DFT results

When Cu2InGa in P4/mmm (on the lattice of Ir2InGa) is calculated with r2SCAN, the average distance from each atom to its closest neighbor is 2.654 Å and the average distance from the Cu site to its 13 nearest neighbors is 2.826 Å.
We ran r2SCAN on trigonal diniobium carbide (Nb2C) in P-3m1 and found that its electronic DOS in a window of about ±0.4 eV centered on the Fermi energy is 0.403 states/eV per atom and its maximum zone-centre vibrational frequency of the computational cell is 636.7 cm^-1.
When M'-yttrium tantalate in P2/c is calculated with optB88-vdW, the computed minimum direct band gap is 4.478 eV. As measured, YTaO4 (C2/c) has a band gap of 5.0 eV (transmittance).
We ran LAK on rhombohedral Mo3AsP2 in R32 and found that its electronic DOS in a window of about ±0.4 eV centered on the Fermi energy is 0.396 states/eV per atom.
When tetragonal Ta2Pd3Ag in P4mm is calculated with MACE-MPA-0 (machine-learned potential), the formation energy from the elements is -0.3 eV atom⁻¹.
We ran r2SCAN on cubic WNi3 in Pm-3n and found that its electronic DOS in a window of about ±0.2 eV centered on the Fermi energy is 0.250 states/eV per atom, its Voigt–Reuss–Hill shear modulus is 60.50 GPa, its polycrystalline Young's modulus (Hill) is 168.7 GPa, its elastic modulus C11 is 490.3 GPa, its elastic modulus C12 is 154.5 GPa and its elastic modulus C44 is 25.48 GPa.
When MgPb2Se3 in P-3m1 (-2.4% biaxial strain in the (0001) plane) is calculated with PET-OMat-S (machine-learned potential), the mean atomic volume is 26 Å^3/atom.
When trigonal ordered WS0.75Se1.25 in P3m1 (+2.4% biaxial strain in the (0001) plane) is calculated with r²SCAN+D3(BJ) (remark: doubtful: the gap is so narrow that the bands may be crossed or inverted), the computed minimum direct band gap is 0.473 eV.
We ran SOGGA11 on tetragonal TaTiNbAu in P4mm (remark: without LO-TO splitting) and found that its highest optical phonon frequency at Γ is 243 cm^-1.
We ran rev-vdW-DF2 on orthorhombic germanium disulfide (GeS2) in Ibam and found that its computed energy band gap is 1.6 eV. When GeS2 (phase not stated) is measured, the band gap is 3.4 eV.
We ran WC on AuInSb in P3m1 and found that its electronic DOS in a window of about ±0.2 eV centered on the Fermi energy is 0.492 states/eV per atom and its mean Fermi velocity ⟨v_F⟩ is 10.38 10⁵ m/s.
We ran r2SCAN on rhombohedral ordered SnS0.2Se0.6Te0.2 in R3m (-0.75% uniaxial strain along [0001]) and found that its avg. transverse strain ε_T is -0.338 %.
When hexagonal Ti5C2N3 in P-6m2 is calculated with LAK, the formation energy from the elements is -1.0 eV atom⁻¹.
We ran LDA on orthorhombic ordered Sr0.75Ca0.25S in Cmmm and found that its mean atomic volume is 25 Å^3/atom.
We ran rVV10 on rhombohedral ordered Ba0.5Sr0.5S0.5Te0.5 in R3m and found that its average electron effective mass is 0.40 mₑ.
We ran r2SCAN on trigonal CdZn5S4Te2 in P3m1 and found that its formation energy from the elements is -0.7 eV atom⁻¹.